According to PBEsol, BAl2N3 (Cmc21, orthorhombic) has a volume per atom of 9 Å^3/atom.
At the r²SCAN+rVV10 level, CoMn (P4/mmm, tetragonal) shows a volume per atom of 12 Å^3/atom.
According to PET-OMat-S (machine-learned potential), Ga4As2BiP (I-4, tetragonal) (ε_biax = +0.8% in the (110) plane) has a volume per atom of 26 Å^3/atom.
According to r2SCAN, AlSiO3 (P-31m, trigonal) has a volume per atom of 11 Å^3/atom.
At the CAM-B3LYP level, MgZrIrAl (F-43m, cubic) shows a volume per atom of 16 Å^3/atom.
According to SevenNet-0 (machine-learned potential), Ta2NbRe (Fm-3m) has a volume per atom of 17 Å^3/atom.
At the MACE-MPA-0 (machine-learned potential) level, B4PAs2Sb (R3m, rhombohedral) shows a volume per atom of 14 Å^3/atom.
According to SevenNet-l3i5 (machine-learned potential), ScAl3N4 (P3m1, trigonal) (ε_biax = -2% in the (0001) plane) has a volume per atom of 11 Å^3/atom.
At the PBEsol level, MgLa2TlN (P4/mmm, tetragonal) shows a volume per atom of 23 Å^3/atom.
According to r²SCAN+D3(BJ), SiS2 (P42/nmc, tetragonal) has a volume per atom of 21 Å^3/atom. Experimentally, SiS2 (I-42d) has a volume of 21.34 Å³/atom (diffraction).
According to HSE06, CsRb3Na2P2 (P3m1) has a volume per atom of 36 Å^3/atom.
According to SevenNet-0 (machine-learned potential), MgZn3Si4O12 (C2) has a volume per atom of 14 Å^3/atom.